Simulation summary

Crystal  Space group  System  Theory  Remark  Result  experiment
ZrTiC  P-62m  -  DFT (PBEsol)  -  mean atomic volume 13 Å³ per atom  -
Pb2HgSn3Se6  C2/m  -  MACE-MPA-0 (machine-learned potential)  without LO-TO splitting  highest phonon wavenumber at q = 0 (without LO–TO splitting) 166 cm^-1  -
MgInGa4S8  F-43m  -  DFT (r2SCAN)  -  wavenumber of the lowest-lying optical phonon at the Brillouin zone centre (negative if imaginary) 69.94 cm^-1  -
Al2SnTe  I-42d  -  DFT (PBEsol)  -  elastic-constant Debye temperature T_D 252.1 K  -
In3Al2P3As2  R3m  -  PET-OMat-S+D3(BJ) (machine-learned potential)  -  ΔE_f -0.3 eV/atom  -
tetragonal SrCuO2  -  -0.8% equibiaxial strain in (001)  LAK  -  DOS near E_F (about ±0.2 eV) 0.170 states/eV per atom; mean Fermi velocity ⟨v_F⟩ 7.006 10⁵ m/s  -
In5NP3As  Imm2  -1% uniaxial strain along [100]  DFT (r2SCAN)  -  wavenumber of the lowest-lying optical phonon at the Brillouin zone centre (negative if imaginary) 46.43 cm^-1  -
Ba2IrZnN  P4/mmm  +1% uniaxial strain along [110]  DFT (r2SCAN)  -  mean ε_trans -0.349 %  -
MgH4O2BrCl  Cm  -  DFT (PBEsol)  -  static relative permittivity 5  -
Mg2SeS  P4/nmm  2 + 2 superlattice  DFT (r2SCAN)  -  mean atomic volume 19 Å³ per atom  -
GeSiC3  R-3m  -  r2SCAN+rVV10  -  lattice constant a 3.061 angstrom; unit cell dimension c 37.95 angstrom; D_calc 4.424 g/cm³; mean nearest-neighbour distance 1.739 angstrom  -
Sr2CuO3  Immm  +1% uniaxial strain along [001]  PET-MAD-S 1.6 (machine-learned potential)  -  wavenumber of the lowest-lying optical phonon at the Brillouin zone centre (negative if imaginary) 119.0 cm^-1  -
Ba2Y2O5  C2/m  -3% uniaxial deformation along [100]  DFT (r2SCAN)  -  lattice constant a 11.98 angstrom; cell parameter along the b axis 4.346 angstrom; unit cell dimension c 7.061 angstrom; D_calc 5.727 g/cm³; mean nearest-neighbour distance 2.339 angstrom; d_min(Ba–first shell) 2.622 angstrom  -
SrPt2Ga3  P6/mmm  -  DFT (PBEsol)  -  bulk modulus B_0 108 GPa  -
K3ScBr6  C2/m  -  DFT (r2SCAN)  -  D_calc 3.015 g/cm³; mean nearest-neighbour distance 2.842 angstrom; lattice constant a 13.34 angstrom; cell parameter along the b axis 7.874 angstrom; unit cell dimension c 8.011 angstrom; cell angle beta (conventional cell) 122.8 deg  -
TiNb2Pt  P4_2/mmc  -  PET-OMat-S (machine-learned potential)  -  wavenumber of the lowest-lying optical phonon at the Brillouin zone centre (negative if imaginary) 100.9 cm^-1  -
χ-WCo3  -  -2% equibiaxial strain in (0001)  PET-OMat-S (machine-learned potential)  -  strain energy E_s 16.60 meV atom⁻¹; mean in-plane stress (negative in compression) -12.10 GPa  -
SrCaBiI  R3m  -  DFT (r2SCAN)  -  D_calc 4.970 g/cm³; mean nearest-neighbour distance 3.288 angstrom; lattice constant a 4.806 angstrom; unit cell dimension c 23.23 angstrom; mean distance between the bismuth site and the 6 closest atoms 3.222 angstrom  -
defect chalcopyrite MnGa2Se4  -  -  DFT (r2SCAN)  -  mean atomic volume 25 Å³ per atom  volume 24.76 Å³/atom (diffraction)
CsCuSe  Cmcm  -  hybrid DFT (HSE06)  doubtful: two programs disagree under PBEsol  cell parameter along the b axis 12.53 angstrom  -
In4PBi3  P-43m  using the In4AsBi3 cell parameters  PET-OMat-S (machine-learned potential)  -  wavenumber of the lowest-lying optical phonon at the Brillouin zone centre (negative if imaginary) 24.20 cm^-1  -
In4GaP3As2  Imm2  -  DFT (PBEsol)  -  ΔE_f -0.2 eV/atom  -
NaBaSF  P4/nmm  +2.4% uniaxial deformation along [001]  AM05  -  calculated bandgap 3.2 eV  -
Ti2Ir2BiSb  P-4m2  using the Hf2Ir2BiSb cell parameters  DFT-LDA  -  calculated bandgap 0.7 eV  -